Simulation summary

Calculations on TaNbVN3 (P-6) (-1.5% biaxial strain in the (0001) plane) with DFT-PBE (remark: doubtful: the k-mesh, or the interpolation on it, may be too coarse) yield a density of states within about 0.2 eV of the Fermi level of 0.216 states/eV per atom.
With DFT (r2SCAN), we obtain for Ga2In2AsSb3 (Pm, No. 6) a density of states within about 0.2 eV of the Fermi level of 0.048 states/eV per atom.
With revPBE, we obtain for Sn3Ge4C (P3m1) (remark: doubtful) a density of states within about 0.2 eV of the Fermi level of 0.120 states/eV per atom.
Calculations on LaMn2Si2 (I4/mmm, No. 139) with revPBE yield a density of states within about 0.2 eV of the Fermi level of 0.586 states/eV per atom, a spin polarisation near the Fermi level of -6.92 % and a largest spin moment on one atom of 1.877 μB. Experiment gives LaMn2Si2 (I4/mmm) an ordered moment of 2.4 μB (for Mn, 2 K, neutron diffraction).